When Heusler GaFeCo2 is calculated with revTPSS, the net magnetization is 1.25 μ_B/atom. Measurements on it find a saturation moment per atom of 1.292 μB.